First-principles data

PBE run on trigonal ordered Sn0.25Si1.25Ge0.5C in No. 156, -1.5% uniaxial strain along [1-100] finished: volume = 14.4 Å³/atom
PET-OMat-S+D3(BJ) (machine-learned potential) run on trigonal mercuric telluride (HgTe) in No. 154 finished: volume = 30.4 Å³/atom [measured: HgTe (F-43m): volume 33.50 Å³/atom (diffraction)]
PET-OMAD-S (machine-learned potential) run on orthorhombic ordered Al0.5Ga0.5P in No. 46 finished: volume = 20.3 Å³/atom
SevenNet-0 (machine-learned potential) run on tetragonal ordered Cs3OBr0.5I0.5 in No. 123 finished: volume = 40.7 Å³/atom
MACE-MPA-0 (machine-learned potential) run on monoclinic Ag9CuIn2Sn4 in No. 8 finished: volume = 20.2 Å³/atom
WC run on orthorhombic ordered Sn0.125Si0.875 in No. 25, at 2 GPa finished: volume = 21.1 Å³/atom
SevenNet-0 (machine-learned potential) run on orthorhombic ordered Hf0.5Ti0.5Si in No. 31, +2% uniaxial strain along [100] finished: volume = 16.1 Å³/atom
r²SCAN run on Na2LaYO4 in C2/m, -1% uniaxial strain along [100] finished: volume = 14.8 Å³/atom